DFT results

Measurements on unstrained NiGa2S4 (trigonal layered, P-3m1) find an optical gap of 1.5 eV (single crystal, reflectance with Kramers-Kronig analysis). At the OFR2 level, NiGa₂S₄ (nickel gallium sulfide) (space group No. 12) (uniaxial strain ∥ [010]: -1.5%) shows a calculated bandgap of 0.50 eV.
In experiments on VS (P63/mmc), the volume is 14.21 Å³/atom (diffraction). According to HSE06, VS (vanadium monosulfide) (space group No. 8) (remark: doubtful: a missing or small moment may come from starting with too little spin, or none) has a mean atomic volume of 13.5 Å³ per atom.